Computed values

InAs, +4.5% shear, axes [001] and [110] by GGA-PBEsol (remark: without LO-TO splitting) → top optical phonon 212 cm-1; vs lab value: unstrained InAs (F-43m): highest zone-centre phonon = 216.3 cm⁻¹ (Raman line scan)
Au by GGA-PBEsol → density of states within about 0.2 eV of the Fermi level 0.282 states/eV per atom, mean Fermi velocity 13.42 10⁵ m/s, shear modulus (Hill average) 25.08 GPa, Young's modulus (Hill average) 71.85 GPa, elastic constant C11 195.8 GPa, elastic constant C12 167.9 GPa; vs lab value: shear modulus = 27 GPa (approximate value), Young's modulus = 81 GPa (fcc), C11 = 186 GPa (fcc), C12 = 157 GPa (single crystal, 298 K, adiabatic)